According to PBE, KFe2Ni4Se2 [P4/mmm] has a density of 6.20 g/cm3, an energy above the convex hull of competing phases of 70 meV atom⁻¹, a cohesive energy of the solid of 4.19 eV/atom and a total density of states (TDOS) at E$_F$ of 0.57 per eV per atom. According to PBE, BCuNb$_2$S$_2$ [#160] (non-spin-polarized) has an enthalpy of formation of -0.7 eV/atom. At the r²SCAN level, H$_5$MgTa$_3$ [#8] shows a density of 11.17 g/cm3, an energy above the convex hull of competing phases of 11 meV atom⁻¹, a cohesive energy of the solid of 4.36 eV/atom and a total density of states (TDOS) at E$_F$ of 0.13 per eV per atom. At the r2SCAN+rVV10 level, YIrSn [P-62m] shows a density of 10.62 g/cm3, a cohesive energy of the solid of 6.06 eV/atom and a total density of states (TDOS) at E$_F$ of 0.642 per eV per atom. At the r2SCANh level, orthorhombic YMnO3 [Pnma] shows a r2SCANh band gap of 1.27 eV and an E$_g$,dir − E$_g$ (r2SCANh) of 0.00 eV. Measurements on YMnO3 (hexagonal, P63cm) find an optical gap of 1.28 eV (single crystal, 298 K, absorption edge). According to r²SCAN, Cr2Be3B [P63/mmc] has a shear elastic modulus of 198 GPa and an elastic modulus of 407 GPa. At the r²SCAN level, Al$_4$Mo$_3$N$_6$O$_3$ [#150] shows a magnetization M of 0.0 μB/atom. At the GW (G₀W₀@r2SCAN) level, Br$_6$PdSe$_2$ [#2] (start: r²SCAN) shows a calculated band gap E$_g$ of 2.4 eV. At the r²SCAN level, SbYZr [#139] shows an average volume per atom of 25 Å3/atom. At the r²SCAN level, Al$_2$B$_2$BaO$_7$ [#5] (non-spin-polarized) shows a bulk modulus K of 42 GPa. According to r²SCAN, Au$_2$GdSc [#225] has a magnetization M of 0.0 μB/atom. At the PBEsol level, AgCrO2 [C2/m] shows a magnetization M of 0.0 μB/atom. According to r2SCAN+U+rVV10, PdCrCl6 [C2/m] has an enthalpy of formation of -1.0 eV/atom. According to PBE, CsTlI4 [I-4] has an average volume per atom of 55 Å3/atom. At the r2SCAN+U level, Cr$_3$GeO$_6$ [#148] shows a maximum local moment m$_{max}$ of 2.42 Bohr magnetons, a volume magnetization μ$_{0M}$ of 0.00 T and an energy gain of the FM state over the most stable alternative spin configuration of -63 meV per magnetic atom. At the r²SCAN level, BaLaCu4O8 [Cmmm] shows a density of 5.45 g/cm3, an energy above the convex hull of competing phases of 44 meV atom⁻¹, a cohesive energy of the solid of 4.77 eV/atom and a total density of states (TDOS) at E$_F$ of 0.34 per eV per atom. According to r²SCAN, AsFe$_3$Ga [#187] has a density of 7.46 g/cm3, an energy above the convex hull of competing phases of 235 meV atom⁻¹, a cohesive energy of the solid of 3.89 eV/atom and a total density of states (TDOS) at E$_F$ of 0.46 per eV per atom. At the r²SCAN level, AuBa$_2$Br$_2$F$_3$ [#67] (non-spin-polarized) shows a calculated direct gap E$_g$^dir of 2.50 eV. At the HSE06 level, F$_6$KPa [#163] shows a calculated direct gap E$_g$^dir of 7.02 eV. At the r2SCANh level, InO$_6$Sr$_2$Ta [#148] shows a calculated band gap E$_g$ of 5.9 eV. As measured, InO6Sr2Ta (P21/c) has a band gap of 3.84 eV (powder, diffuse reflectance). At the PBE level, BGe$_3$Ta$_4$V [#63] shows a calculated band gap E$_g$ of 0.0 eV. According to r²SCAN, FLi$_3$Mn$_2$P$_2$ [#44] has a calculated band gap E$_g$ of 0.6 eV. At the r2SCAN+rVV10 level, Gd2SBr2 [R-3m] shows an average volume per atom of 26 Å3/atom. At the r²SCAN level, KSnY [#62] shows a magnetization M of 0.0 μB/atom. According to r2SCAN+U+rVV10, NaMn2O3(OH) [No. 36] has a magnetization M of 0.0 μB/atom. According to r²SCAN, PRuTa [#62] (non-spin-polarized) has an enthalpy of formation of -0.8 eV/atom. At the HSE06 level, Tl3Ge2F11 [Immm] shows a calculated band gap E$_g$ of 6.2 eV. At the r2SCAN+rVV10 level, MnTaO4 [P-1] shows a density of 7.63 g/cm3, an energy above the convex hull of competing phases of -8 meV atom⁻¹ and a cohesive energy of the solid of 6.59 eV/atom. According to r²SCAN, Zn2InAlO5 [P63mc] has a density of 5.75 g/cm3, an energy above the convex hull of competing phases of 42 meV atom⁻¹ and a cohesive energy of the solid of 4.72 eV/atom. According to r2SCAN+rVV10, Ag2HfTe3 [C2/m] has an enthalpy of formation of -0.5 eV/atom. According to r²SCAN, ReB2-type B$_2$W [#194] has a shear elastic modulus of 275 GPa and an elastic modulus of 643 GPa. According to r²SCAN, GeIrLi$_2$O$_6$ [#34] has a magnetization M of 0.0 μB/atom.